PBEsol predicts that a P-on-N substitution (P(N)) (next to 2 Nb and 4 Ti) in Ti3Nb2C2N3 (space group #139) (substitution level 1/15) has an energy of substitution of 3.04 eV.
PBEsol predicts that Cd3Zn3S4Se2 (space group #5) has an electron effective mass m* of 0.11 mₑ.
optB88-vdW predicts that Cu substituting for Mn in YMnCrSi2 (space group I-4m2) (1 in 5) (remark: doubtful: it includes the strain energy of another functional's geometry) has an energy of substitution of 0.17 eV.
r²SCAN predicts that HfTa2Mn3(110) (space group #123) (6.5 Å thick film) has a theoretical E_gap of 0.00 eV.
PBEsol gives a Si-on-Ga substitution (Si(Ga)) (site 1 of 2) in InGa2Al2Sb5 (space group #8) (substitution level 1/6) (remark: doubtful) an energy of substitution of 1.05 eV.
HSE06 predicts that CsKC2(010) (space group #62) (11.7 Å thick film) has an ionisation energy of 4.06 eV.
LDA gives MgZn2S2Se (space group #8) a theoretical largest energy gap near the Fermi level of 2.098 eV and a theoretical gap between the highest occupied and lowest unoccupied levels of 2.098 eV.
HSE06 predicts that a neutral Ga-on-Ir antisite (Ga(Ir)) (10-fold site) in Y4Ir4Ga (space group #12) (supercell size: 27 atoms) has a D(E) averaged from about 0.4 eV below to about 0.4 eV above EF of 0.469 states/eV per atom.
PBEsol gives N substituting for O (site 2 of 2) in a sheet of MoO2Cl2 (25% N) a total spin magnetic moment of the cell of 1 μ_B and a highest spin magnetic moment among all atomic sites of 0.369 μ_B.
PBEsol predicts that a neutral Te-on-Ga antisite (Te(Ga)) in AgGaTe2 (space group #160) (supercell size: 28 atoms) (remark: doubtful: the average over energy may be far from the value at the Fermi level itself, and can even change the other way) has a D(E) averaged from about 0.4 eV below to about 0.4 eV above EF of 0.236 states/eV per atom.
PBEsol gives MgYHgTl(110) (space group #216) (10.2 Å thick film) a surface energy σ of 0.81 J m⁻².
SevenNet-0 (machine-learned potential) gives CsRhSe2(11-20) (space group #164) (7.7 Å thick film) a surface energy σ of 0.15 J m⁻².
LAK predicts that Li substituting for Ta in KTaO3 (space group Pm-3m) (1 in 8) (remark: doubtful: it includes the strain energy of another functional's geometry) has an energy of substitution of 13.63 eV.
r²SCAN predicts that a Pt-on-Si substitution (Pt(Si)) in stannite Cu2HgSiTe4 (space group #121) (substitution level 1/5) has a lattice parameter along the a axis of 6.107 angstrom, a c-axis lattice parameter of 11.98 angstrom, a mean dopant–neighbour distance over the 4 closest atoms of 2.594 angstrom and a lattice volume change on a per-atom basis of -0.294 %.
r²SCAN gives fct CoPt a calculated density of 15.78 g cm⁻³, an average nearest-neighbor distance ⟨dNN⟩ of 2.657 angstrom, a mean bond length at the Co site for 12-fold coordination of 2.664 angstrom and a mean bond length at the Pt site for 12-fold coordination of 2.664 angstrom. When CoPt (phase not stated) is measured, the density is 15.7 g/cm³ (X-ray density).
PET-OMAD-S (machine-learned potential) gives the (001) surface of RbSiH3 (space group P21/m) (13.2 Å film) a surface energy σ of 0.15 J m⁻².
r²SCAN predicts that Li2BaAs2(100) (space group #139) (9.0 Å thick film) has a surface energy σ of 0.85 J m⁻².
optB88-vdW predicts that the (100) surface of PdAu (space group Pmma) (9.3 Å film) has a D(E) averaged from about 0.2 eV below to about 0.2 eV above EF of 0.869 states/eV per atom.
r²SCAN+SOC gives the (100) surface of Nb2VSi2 (space group P4/mbm) (13.0 Å film) a D(E) averaged from about 0.2 eV below to about 0.2 eV above EF of 0.627 states/eV per atom.
HSE06 gives In substituting for W in wolframite-type MgWO4 (space group P2/c) (1 in 4) a theoretical largest energy gap near the Fermi level of 2.166 eV, a theoretical gap between the highest occupied and lowest unoccupied levels of 0.518 eV, a total spin magnetic moment of the cell of 3 μ_B and a highest spin magnetic moment among all atomic sites of 0.829 μ_B. In experiments on undoped MgWO4 (wolframite, monoclinic, P2/c), the band gap is 4.06 eV.
SOGGA predicts that La2Rh2Ga (space group #64) (remark: doubtful: it includes the strain energy of another functional's geometry) has a ΔEf of -0.72 eV per atom.
r²SCAN+D3(BJ) gives an Al-on-In substitution (Al(In)) in InGeTe (space group #166) (substitution level 1/8) a lattice parameter along the a axis of 4.180 angstrom, a c-axis lattice parameter of 36.64 angstrom, a mean dopant–neighbour distance over the 4 closest atoms of 2.613 angstrom and a lattice volume change on a per-atom basis of -1.292 %.
r²SCAN gives Cu7Au (space group #187) a theoretical E_gap of 0.00 eV.
PBEsol gives a Ni-on-Mn substitution (Ni(Mn)) in VMnAl2 (space group #123) (substitution level 1/8) a D(E) averaged from about 0.4 eV below to about 0.4 eV above EF of 0.710 states/eV per atom, a spin polarization around the Fermi energy of -8.69 %, a total spin magnetic moment of the cell of 15.66 μ_B and a highest spin magnetic moment among all atomic sites of 2.371 μ_B.
vdW-DF2 gives Cu2InAlSe4(100) (space group #121) (11.3 Å thick film) an ionisation energy of 4.98 eV.
HISS gives a Si-on-As substitution (Si(As)) in CsAsH (space group #12) (substitution level 1/12) a theoretical largest energy gap near the Fermi level of 1.272 eV, a theoretical gap between the highest occupied and lowest unoccupied levels of 1.272 eV, a total spin magnetic moment of the cell of 1 μ_B and a highest spin magnetic moment among all atomic sites of 0.065 μ_B.
PBEsol predicts that Ga3Al2N2P3(010) (space group #8) (5.3 Å thick film) has an electron affinity χ of 4.68 eV.
LDA predicts that Si substituting for Al in Cu9GaAl2 (space group P4/mmm) (1 in 8) has a D(E) averaged from about 0.4 eV below to about 0.4 eV above EF of 0.275 states/eV per atom.
HSE06 gives the (11-20) surface of RuRh2Pd (space group R-3m) (9.4 Å film) a theoretical E_gap of 0.00 eV.
HSE06 gives a neutral Zr vacancy defect (Vac(Zr)) in SrBi2ZrO6 (space group #146) (pure-element reservoirs, 40-atom supercell) a formation energy of 12.31 eV.
r²SCAN gives BaCaHgBi2 (space group #36) a G_Hill of 19.12 GPa, a Young's modulus (Voigt–Reuss–Hill average) of 47.98 GPa, a Poisson's ratio νH in the Hill approximation of 0.255, a polycrystalline longitudinal sound velocity of 2.772 km/s, a speed of sound (shear waves, polycrystal) of 1.590 km/s and a Debye temperature from elastic constants of 160.8 K.
MS-PBEl gives PbCd3Se2Te2 (space group Amm2) a theoretical minimum direct band gap of 1.462 eV.